Within rSCAN, AgCu2O4 (space group Imma) (-1.5% biaxial strain in the (010) plane, other dimensions held) is found to have an electronic density of states near the Fermi level (within about 0.4 eV) of 0.434 states/eV per atom.
Within HSE06+D3, triclinic C<sub>4</sub>H<sub>6</sub>Cl<sub>10</sub>Ge<sub>4</sub> (space group P-1, #2) is found to have an atomic volume of 20.7 Å³/atom.
In experiments on Ti (P63/mmc), the volume is 17.64 Å³/atom (diffraction). Within r²SCAN, α-Ti (space group P63/mmc) is found to have an atomic volume of 17.3 Å³/atom.
Within vdW-DF-C09, rhombohedral Ag<sub>2</sub>Br<sub>6</sub>Mo (space group R-3, #148) is found to have a net spin moment of 0.22 μB/atom.
Within r²SCAN, rhombohedral Al<sub>3</sub>Mg<sub>2</sub>Rh (space group R-3m, #166) (5 GPa) is found to have a volumetric change of -4.468 %.
Within mBEEF, trigonal BaNiO2 (space group P3_121, #152) (moments aligned ↑↑↓) is found to have a computed bandgap of 1.00 eV.
Within PBEsol, Ru7Pt (space group Fmm2) is found to have a unit-cell parameter a of 5.399 Å, a cell parameter along the b axis of 8.553 Å, a unit-cell edge length c of 9.357 Å, a density of 13.88 g/cc and an average distance from each atom to its closest neighbor of 2.633 Å.
Within SevenNet-0 (machine-learned potential), Pb2Cd3Se3Te2 (space group R3m) is found to have a single-crystal elastic constant C44 of 4.58 GPa, a ν<sub>VRH</sub> of 0.399, a polycrystalline longitudinal elastic wave velocity v<sub>l</sub> of 2.723 km/s, a polycrystalline transverse sound velocity of 1.117 km/s and a Debye characteristic temperature from elastic data of 114.0 K.
IrWO4 (space group I41md) was studied in mBEEF, where its electronic density of states near the Fermi level (within about 0.4 eV) equals 0.479 states/eV per atom.
monoclinic O<sub>6</sub>RuSr<sub>3</sub> (space group C2/m, #12) was studied in PBEsol, where its atomic volume equals 14.4 Å³/atom.
tetragonal CH<sub>4</sub>N<sub>2</sub>Se (space group P4/nmm, #129) (1 GPa) was studied in rev-vdW-DF2, where its atomic volume equals 11.4 Å³/atom.
Within r2SCAN+rVV10, rhombohedral Lu<sub>2</sub>MgO<sub>6</sub>Si (space group R-3, #148) (remark: doubtful) is found to have a hole eff. mass (directional harmonic avg.) of 0.994 m_e.
tetragonal Al<sub>2</sub>IrMn<sub>2</sub>PtRh<sub>2</sub> (space group P-4m2, #115) (P-4m2 atomic arrangement with 100% mixed pairs) was studied in LDA, where its electronic density of states near the Fermi level (within about 0.4 eV) equals 0.457 states/eV per atom, its spin polarisation of the electronic states near the Fermi level equals 38.51 % and its maximum atom-resolved spin moment equals 3.462 μ_B.
orthorhombic Cu<sub>4</sub>Zn<sub>3</sub> (space group Immm, #71) was studied in PET-OMAD-S (machine-learned potential), where its B<sub>0</sub> equals 128 GPa.
Within OFR2, tetragonal Pt<sub>8</sub>Zr (space group I4/mmm, #139) is found to have an electronic density of states near the Fermi level (within about 0.2 eV) of 0.931 states/eV per atom.
Within r²SCAN, tetragonal Rh<sub>8</sub>V (space group I4/mmm, #139) (6 GPa) is found to have a volumetric change of -2.043 %.